DFT results

1. Cu3Au-type Ir3Hf, +2.4% isotropic strain within the (001) plane: LDA atomic volume 15 Å³/atom [measured: unstrained Ir3Hf (Pm-3m): volume 15.23 Å³/atom (diffraction)]